Calculated properties

- Ti₃IrSi₄ in Pm, no. 6, uniaxial strain ε = -1.5% along [100]: DFT-PBEsol DOS within ~0.2 eV of E_F 0.604 states/eV per atom
- La₅N₄Sb in C2/m, no. 12, biaxially strained by -1% in the (010) plane: DFT-PBEsol DOS within ~0.2 eV of E_F 0.185 states/eV per atom, elastic strain energy 1.552 meV per atom, average in-plane stress (σ_xx + σ_yy)/2 (tensile > 0) -0.979 GPa
- NbO2 in P63/mmc: r²SCAN+D3(BJ)-ATM DOS within ~0.2 eV of E_F 0.726 states/eV per atom
- TiMoN2 in P-3m1, on the lattice of ZrMoN2: DFT-PBE (remark: doubtful) DOS within ~0.2 eV of E_F 0.348 states/eV per atom
- VNiSi in F-43m: DFT-PBEsol DOS within ~0.2 eV of E_F 1.345 states/eV per atom, mean Fermi speed 1.307 10⁵ m/s, spin polarisation near the Fermi level 84.97 %, maximum spin magnetic moment on a single atom 0.760 μB
- hexagonal MoP, [11-20] axis strained by -3%, remaining dimensions unchanged: DFT-PBE DOS within ~0.2 eV of E_F 0.357 states/eV per atom, mean Fermi speed 6.629 10⁵ m/s, elastic strain energy 14.58 meV per atom, uniaxial stress σ (positive in tension) -11.02 GPa
- TaNbN₂ in P3m1, no. 156: DFT (r2SCAN) DOS within ~0.2 eV of E_F 0.232 states/eV per atom, mean Fermi speed 3.393 10⁵ m/s
- La₃Ni₂B₂N₃ in I4/mmm, no. 139, biaxially strained by -2.4% in the (001) plane: DFT-PBEsol DOS within ~0.2 eV of E_F 0.445 states/eV per atom, elastic strain energy 13.04 meV per atom, average in-plane stress (σ_xx + σ_yy)/2 (tensile > 0) -6.219 GPa
- TaSnSe₄ in P-3m1, no. 164, with the lattice vectors of VSnSe₄: DFT (LDA) DOS within ~0.2 eV of E_F 0.348 states/eV per atom
- Ni2GeSi in Pmn21, +2% uniaxial strain along [100]: DFT (r2SCAN) DOS within ~0.2 eV of E_F 0.258 states/eV per atom
- InGa₂PBi₂ in I-4m2, no. 119: DFT-PBE DOS within ~0.2 eV of E_F 0.132 states/eV per atom, Voigt–Reuss–Hill shear modulus 17.31 GPa, Young's modulus (Voigt–Reuss–Hill average) 45.56 GPa, elastic constant C11 62.97 GPa, elastic constant C12 28.65 GPa, elastic constant C13 32.36 GPa
- antiperovskite Gd₃AlC, biaxially strained by +0.5% in the (001) plane: DFT-PBE DOS within ~0.2 eV of E_F 0.473 states/eV per atom, spin polarisation near the Fermi level -15.26 %, maximum spin magnetic moment on a single atom 6.821 μB, elastic strain energy 0.505 meV per atom, average in-plane stress (σ_xx + σ_yy)/2 (tensile > 0) 0.792 GPa
- BaCa₄Si₃ in P4/mmm, no. 123: DFT-PBEsol DOS within ~0.2 eV of E_F 0.632 states/eV per atom
- AgGaSeTe in P4/mmm, no. 123: DFT-PBE DOS within ~0.2 eV of E_F 0.435 states/eV per atom, mean Fermi speed 7.903 10⁵ m/s
- NiCo5Pd2 in P3m1: DFT (LDA) DOS within ~0.2 eV of E_F 1.008 states/eV per atom, spin polarisation near the Fermi level -50.66 %, maximum spin magnetic moment on a single atom 1.678 μB
- TaNbC₂ in P4/mmm, no. 123: WC DOS within ~0.2 eV of E_F 0.338 states/eV per atom, mean Fermi speed 8.612 10⁵ m/s
- Fe₃Pd₂ in I4/mmm, no. 139: LDA (VWN) DOS within ~0.2 eV of E_F 0.828 states/eV per atom, spin polarisation near the Fermi level -62.45 %, maximum spin magnetic moment on a single atom 2.832 μB
- RuVO₄ in Cmmm, no. 65: PW91 DOS within ~0.2 eV of E_F 0.579 states/eV per atom
- CdSn₃O₄ in Pmm2, no. 25, pressure: 6 GPa: DFT (LDA) (remark: doubtful) DOS within ~0.2 eV of E_F 0.141 states/eV per atom
- Ti₂Zr₂MoC₅ in R3m, no. 160, biaxially strained by +3% in the (0001) plane: DFT (r2SCAN) DOS within ~0.2 eV of E_F 0.252 states/eV per atom
- PtNiSi2 in Pmn21, -0.8% biaxial strain in the (001) plane: DFT-PBE DOS within ~0.2 eV of E_F 0.278 states/eV per atom
- VAl₃ in I4/mmm, no. 139, with the lattice vectors of TiAl₃: LAK DOS within ~0.2 eV of E_F 0.166 states/eV per atom, mean Fermi speed 2.216 10⁵ m/s
- In₂B₂N₃P in Amm2, no. 38: DFT-PBE DOS within ~0.2 eV of E_F 0.391 states/eV per atom
- Pt₂InBi in Pmn2₁, no. 31: rev-vdW-DF2 DOS within ~0.2 eV of E_F 0.547 states/eV per atom
- FeCo₂Ni in P4/mmm, no. 123: DFT (LDA) (remark: doubtful) DOS within ~0.2 eV of E_F 1.087 states/eV per atom, spin polarisation near the Fermi level -26.76 %
- BaPbGe₂O₆ in P4/mmm, no. 123: SCAN (remark: doubtful) DOS within ~0.2 eV of E_F 0.011 states/eV per atom
- GaB₂N₂As in P3m1, no. 156: LAK DOS within ~0.2 eV of E_F 0.020 states/eV per atom
- Au: DFT-PBEsol DOS within ~0.2 eV of E_F 0.284 states/eV per atom, mean Fermi speed 13.34 10⁵ m/s, Voigt–Reuss–Hill shear modulus 25.08 GPa, Young's modulus (Voigt–Reuss–Hill average) 71.84 GPa, elastic constant C11 195.5 GPa, elastic constant C12 167.6 GPa; vs expt.: shear modulus 27.5 GPa, Young's modulus 79 GPa (fcc, 293 K, annealed), C11 201.6 GPa (single crystal, 0 K), C12 163 GPa (single crystal, 300 K)
- W₄Ag in I4/mmm, no. 139: DFT (LDA) DOS within ~0.2 eV of E_F 0.892 states/eV per atom
- SnGe in Fmmm, +0.75% shear strain between [010] and [100]: PW91 DOS within ~0.2 eV of E_F 0.403 states/eV per atom
- La₃Pb in Pm-3m, no. 221: DFT-PBEsol DOS within ~0.2 eV of E_F 1.375 states/eV per atom, Voigt–Reuss–Hill shear modulus 24.46 GPa, Young's modulus (Voigt–Reuss–Hill average) 62.41 GPa, elastic constant C11 68.28 GPa, elastic constant C12 35.39 GPa, elastic constant C44 31.93 GPa
- Hf₃P₂S₃ in P-62m, no. 189, biaxially strained by -4.5% in the (0001) plane: DFT (r2SCAN) DOS within ~0.2 eV of E_F 0.125 states/eV per atom